hexagonal lithium magnesium antimonide (LiMgSb) in P6$_{3}$mc, hexagonal was studied in r²SCAN0, where its calculated band-gap energy equals 2.6 eV.

When Ir (Fm-3m) is measured, the product of resistivity and mean free path is 3.8 10⁻¹⁶ Ω m² (film, 295 K, by Fuchs' model, Fuchs-Sondheimer fit of resistivity against thickness). Within DFT-r2SCAN, Ir in R-3m is found to have an average DOS within approximately ±0.2 eV of the Fermi level of 1.016 states/eV per atom, an average electron speed at the Fermi level of 5.607 10⁵ m/s, a direction-averaged Drude plasma frequency of 8.513 eV, a ħω_p,ab of 8.957 eV, a c-axis Drude plasma frequency of 7.549 eV and a direction-averaged ρλ of 4.664 10⁻¹⁶ Ω m².

When MnSe2 (P-3m1) is measured, the saturation moment per atom is 1.3 μB (monolayer, film, approximate, MBE-grown on GaSe-seeded GaAs). 1T-MnSe$_{2}$ in P$\bar{3}$m1, trigonal (+0.75% isotropic strain within the (0001) plane) was studied in optB86b-vdW, where its magnetic moment equals 0.9 Bohr magnetons per atom.

Within DFT-r2SCAN, monoclinic intermetallic Co$_{2}$Fe$_{3}$ in C2/m, monoclinic (+2.4% isotropic strain within the (001) plane) is found to have an average DOS within approximately ±0.2 eV of the Fermi level of 0.441 states/eV per atom, a spin polarisation near the Fermi level of -39.57 %, a maximum local spin moment of 2.896 μ_B, a strain energy of 16.53 meV per atom and an average in-plane normal stress (+ tensile, − compressive) of 9.204 GPa.

Within r²SCAN+SOC, tetragonal intermetallic CaPtZn$_{2}$ in P4/mmm, tetragonal is found to have a calculated band-gap energy of 0.0 eV.

Within AM05, cubic intermetallic Ba$_{3}$La in Fm$\bar{3}$m, cubic (remark: without LO-TO splitting) is found to have a highest optical phonon frequency at Γ of 75 1/cm.

Within DFT-HSE06, tetragonal In$_{2}$Al$_{2}$P$_{3}$As in P$\bar{4}$m2, tetragonal is found to have a calculated min. direct gap of 1.891 eV.

Experimentally, Cu2CdSiTe4 (I-42m) has a = 6.101 Å (tetragonal) and a density of 5.86 g/cm³ (stannite, 300 K, X-ray). Within DFT-r2SCAN, stannite Cu$_{2}$CdSiTe$_{4}$ is found to have a length of lattice vector a of 6.147 Å, a unit-cell edge length c of 11.85 Å, a ρ$_{calc}$ of 5.768 g/cm³, a mean nearest-neighbour (NN) spacing of 2.595 Å and an average bond length from Cu to its 4 closest atoms of 2.574 Å.